formula & space group & system & lab value & theory & calculated bandgap [eV] \\
\hline
monoclinic YNaI4 & P2/m, No. 10 & - & - & HSE06 & 3.23 \\
tetragonal Al2CoMn & P4/mmm, No. 123 & - & - & r2SCAN & 0.00 \\
rhombohedral indium(III) sulfide (In2S3) & R3m, No. 160 & - & In2S3 (beta, tetragonal, I41/amd): band gap 2.0 eV (single crystal, optical absorption) & HSE06 & 1.97 \\
monoclinic ThBaTe4 & P21, No. 4 & - & - & r²SCAN+rVV10 & 0.33 \\
hexagonal lanthanum hydroxide & P63/m, No. 176 & - & - & r2SCAN & 4.29 \\
tetragonal titanium nitride fluoride (TiNF) & P4/nmm, No. 129 & - & - & r²SCAN+D4 & 0.80 \\
trigonal molybdenum(VI) oxide (MoO3) & P31c, No. 159 & - & MoO3 (Pnma): band gap 2.9 eV & DD-r²SCANH with spin-orbit coupling & 4.22 \\
orthorhombic Zn2HgS3 & Imm2, No. 44 & - & - & GW (G₀W₀@r²SCAN) & 2.22 \\
gamma-GaSe & R3m & - & band gap 2.1 eV (Photoluminescence) & r²SCAN+rVV10 & 1.43 \\
trigonal SnCdTeO6 & P312, No. 149 & - & - & DD-r²SCANH with spin-orbit coupling & 4.58 \\
YAgSe2 & P212121 & - & - & HSE06 & 2.05 \\
Li6CaBr8 & Fm-3m & - & - & HSE06 & 5.99 \\
2H-molybdenum sulfide selenide & - & - & MoSeS (Janus 1H monolayer, P3m1): optical gap 1.75 eV (monolayer, 77 K, photoluminescence) & HSE06 & 1.39 \\
orthorhombic IrMg2B2 & Immm, No. 71 & - & - & r2SCAN & 0.00 \\
LaCdInGa2 & I-4m2 & - & - & r2SCAN & 0.00 \\
monoclinic Cd5B3O9Br & Cm, No. 8 & - & - & r2SCAN & 2.27 \\
α-GeTe & R3m & start: r²SCAN & band gap 0.6 eV (distorted rock salt) & GW (G₀W₀@r²SCAN) & 0.76 \\
monoclinic CsGeI2Br & Pm, No. 6 & - & - & HSE06 & 1.04 \\
NbOI2 & C2 & - & NbOI2 (C2): optical gap 1.74 eV (nanostructure, 100 nm, optical absorption) & HSE06 & 1.69 \\
tetragonal TiAgLaO4 & P4/nmm, No. 129 & - & - & HSE06 & 3.06 \\
monoclinic HfPtSe2S2 & P2/m, No. 10 & - & - & HSE06 & 1.19 \\
orthorhombic AlLiC & Pnma, No. 62 & - & - & HSE06 & 1.66 \\
Th2Si(P2O7)3 & P21/m & no spin & - & r2SCAN & 5.70 \\
PtGeSe & P213 & - & - & HSE06 & 1.10 \\
hexagonal boron nitride (BN) & P-6m2, No. 187 & - & BN (phase not stated): band gap 6.4 eV (300 K, indirect) & HSE06 & 5.26 \\
rhombohedral Pb4Sr3Te7 & R3, No. 146 & - & - & HSE06 & 2.18 \\
γ-potassium nitrate & - & - & - & HSE06 & 5.18 \\
tetragonal barium tetrafluoroborate (Ba(BF4)2) & I4/m, No. 87 & - & - & r²SCAN+rVV10 & 8.65 \\
BaMgBi2 & I4/mmm & - & - & r²SCAN+rVV10 & 0.00 \\
monoclinic lithium antimonate (LiSbO3) & C2/m, No. 12 & - & - & r2SCAN & 3.60 \\
orthorhombic BiSrO2Br & Cmcm, No. 63 & - & - & HSE06 & 4.31 \\
Na3VO4 & I-42m & - & - & HSE06 & 5.22 \\